Calculated properties

| formula | symmetry | method | result | experiment |
|---|---|---|---|---|
| BaCu2As4 | Fddd, No. 70 | r²SCAN+rVV10 | bulk modulus B_0 69 GPa | - |
| CsAgCl2 | P4/mbm | DFT-PBEsol | density 3.97 g/cm3 | - |
| PbSiSe3 | P2_1/c, No. 14 | a fit to the RPA's screening (on r²SCAN's bands) | range-separation parameter μ 1.17 Å⁻¹ | - |
| manganese bismuth telluride | R-3m, No. 166 | r²SCAN+rVV10 | atomic volume 32.4 Å^3/atom | volume 31.69 Å³/atom (diffraction) |